- magnesium zinc oxide Mg2ZnO3 (space group Immm, orthorhombic), (010) in-plane biaxial strain of +1%: rigid-ion Morse (force field) V/N 9 Å^3/atom
- Pb3Sn2MgS6 (space group P4mm), at 0.5 GPa: PET-OMat-S (machine-learned potential) V/N 25 Å^3/atom
- CGe (space group R-3m, rhombohedral): SevenNet-0 (machine-learned potential) V/N 13 Å^3/atom
- gamma′-Fe4C (space group Pm-3m), no spin: DFT (PBE) V/N 10 Å^3/atom
- 2H-Se2W: rev-vdW-DF2 V/N 21 Å^3/atom; vs experiment: volume = 20.15 Å³/atom (diffraction)
- scandium aluminum nitride Sc2AlN3 (space group C2/m, monoclinic): PET-OMAD-S (machine-learned potential) V/N 10 Å^3/atom
- yttrium nickel aluminum sulfide Y3NiAlS7 (space group P63, hexagonal), non-spin-polarized: DFT (PBE) V/N 20 Å^3/atom
- TiHfCO (space group R3m): DFT (PBEsol) V/N 11 Å^3/atom
- niobium molybdenum nitride NbMoN2 (space group P-3m1, trigonal), (0001) in-plane biaxial strain of +1.5%: DFT (PBEsol) V/N 10 Å^3/atom
- zirconium nickel gallium germanide Zr6Ni16Ga6Ge (space group Fm-3m, cubic): DFT (PBE) V/N 14 Å^3/atom
- CuCrO2 (space group C2/m): MACE-MPA-0 (machine-learned potential) (remark: doubtful) V/N 12 Å^3/atom; vs experiment: CuCrO2 (R-3m): volume = 10.91 Å³/atom (diffraction)
- GeSi2O6 (space group C222), at 2 GPa: DFT (PBEsol) V/N 14 Å^3/atom
- Ge2Si2TaTi3 (space group Pmmm, orthorhombic): WC V/N 15 Å^3/atom
- indium gallium aluminum phosphide InGa3AlP5 (space group R3m, rhombohedral), (0001) in-plane biaxial strain of +1.5%: DFT (PBEsol) V/N 22 Å^3/atom
- Ga3In2N9Sc3Y (space group P31m, trigonal), uniaxial [1-100] strain of -2%: DFT (PBEsol) V/N 11 Å^3/atom
- GeSi2Sn (space group P-4m2, tetragonal), (110) in-plane biaxial strain of -1%: r2SCAN meta-GGA V/N 24 Å^3/atom
- O4SSeZn6 (space group P-3m1, trigonal): SevenNet-0 (machine-learned potential) V/N 12 Å^3/atom
- AsClCuSc (space group R3m, rhombohedral): DFT-LDA V/N 21 Å^3/atom
- lithium indium iridium oxide LiInIr4O8 (space group F-43m, cubic), (001) in-plane biaxial strain of -1%: PET-MAD-S 1.6 (machine-learned potential) V/N 12 Å^3/atom
- intermetallic FeGa3 (space group P42/mnm, tetragonal), (001) in-plane biaxial strain of +1.5%: PET-MAD-S 1.6+D3(BJ) (machine-learned potential) V/N 16 Å^3/atom; vs experiment: unstrained FeGa3 (P42/mnm): volume = 16.12 Å³/atom (diffraction)
- aluminum tantalum oxide AlTaO4 (space group Cmc21, orthorhombic): DFT (PBEsol) V/N 12 Å^3/atom; vs experiment: AlTaO4 (C2/m): volume = 11.73 Å³/atom (diffraction)
- sodium vanadium oxide NaVO2 (space group C2/m, monoclinic), (001) in-plane biaxial strain of +0.5%: SevenNet-0 (machine-learned potential) V/N 11 Å^3/atom
- intermetallic CoNiAl (space group F-43m, cubic): DFT (PBEsol) V/N 13 Å^3/atom
- SeTeZn2 (space group P3m1, trigonal), uniaxial [0001] strain of +2%: DFT-LDA V/N 25 Å^3/atom
- cobalt palladium fluoride CoPdF4 (space group Cmmm, orthorhombic), (001) in-plane biaxial strain of +1.5%: CHGNet 0.3.0 (machine-learned potential) V/N 13 Å^3/atom
- FeSe (space group P4/nmm): r2SCAN+rVV10 (remark: not the ground state; doubtful) V/N 18 Å^3/atom; vs experiment: volume = 19.65 Å³/atom (293 K, diffraction)
- hexagonal diamond Sn (space group P63/mmc, hexagonal): PET-OMAD-S (machine-learned potential) V/N 35 Å^3/atom; vs experiment: Sn (I41/amd): volume = 27.06 Å³/atom (298 K, diffraction)
- CHfNZr (space group P3m1, trigonal), uniaxial [1-100] strain of +2.4%: r2SCAN+rVV10 V/N 12 Å^3/atom
- intermetallic Ru2Ir5Co5 (space group P3m1, trigonal), (10-10) in-plane biaxial strain of +2%: PET-OMat-S (machine-learned potential) V/N 13 Å^3/atom
- CSSn2 (space group P63/mmc, hexagonal): PET-OMAD-S (machine-learned potential) V/N 18 Å^3/atom
- magnesium zinc tin oxide MgZnSn2O6 (space group R3, rhombohedral), (0001) in-plane biaxial strain of -2.4%: PBE+D3(BJ) V/N 11 Å^3/atom
- S4SeSn5 (space group I4/mmm, tetragonal): DFT-LDA V/N 24 Å^3/atom